Simulation summary

DFT-r2SCAN gives Ni<sub>7</sub>CuGe<sub>2</sub>Si<sub>2</sub> (P-62m) a B<sub>0</sub> of 161 GPa.
DFT-r2SCAN gives UTiNi<sub>2</sub>H<sub>6</sub> (Amm2) a B<sub>0</sub> of 140 GPa.
DFT-r2SCAN predicts that PbHf<sub>7</sub>Zr<sub>8</sub>O<sub>32</sub> (I-42m) has a B<sub>0</sub> of 178 GPa.
r²SCAN+rVV10 predicts that Li3Nb4O12 (P1) has a B<sub>0</sub> of 102 GPa.
r²SCAN+rVV10 gives Mg(BF<sub>4</sub>)<sub>2</sub> (C2/m) a B<sub>0</sub> of 25 GPa.
DFT-r2SCAN predicts that RbTa<sub>9</sub>C<sub>9</sub> (P4/mmm) has a B<sub>0</sub> of 197 GPa.
DFT-r2SCAN gives In<sub>4</sub>Hf<sub>9</sub>N<sub>6</sub> (P-6m2) a B<sub>0</sub> of 167 GPa.
DFT-r2SCAN gives Ir<sub>6</sub>Pt<sub>2</sub>B<sub>8</sub>Br<sub>3</sub> (P-1) a B<sub>0</sub> of 45 GPa.
In the lab, Bi2S3 (Pnma) shows a bulk modulus of 38.9 GPa (powder, pressure-volume equation of state). r²SCAN+rVV10 gives Bi<sub>2</sub>S<sub>3</sub> (P2<sub>1</sub>/c) a B<sub>0</sub> of 26 GPa.
DFT-r2SCAN gives Ti<sub>7</sub>Al<sub>13</sub> (Pmmm) a B<sub>0</sub> of 117 GPa.
DFT-r2SCAN gives Y5TaWO12 (P-1) a B<sub>0</sub> of 168 GPa.
DFT-r2SCAN gives Zr2AuGa (Amm2) a B<sub>0</sub> of 128 GPa.